Calculated properties

Calculations on SrPtAuIn [R3m, No. 160] with PBEsol (remark: without LO-TO splitting) yield a highest phonon wavenumber at q = 0 (without LO–TO splitting) of 177 cm⁻¹.

With PBEsol, we obtain for MgHgGe2As4 [I-4] (+1.2% uniaxial strain along [001]) (remark: without LO-TO splitting) a highest phonon wavenumber at q = 0 (without LO–TO splitting) of 290 cm⁻¹.

With LDA, we obtain for SrO [P63/mmc, No. 194] (remark: without LO-TO splitting) a highest phonon wavenumber at q = 0 (without LO–TO splitting) of 333 cm⁻¹. As measured, SrO (Fm-3m) has a highest zone-centre phonon of 224.2 cm⁻¹ (TO mode).

Calculations on Cs3KRb2Au3Br3 [Cm, No. 8] with PBEsol (remark: without LO-TO splitting) yield a highest phonon wavenumber at q = 0 (without LO–TO splitting) of 100 cm⁻¹.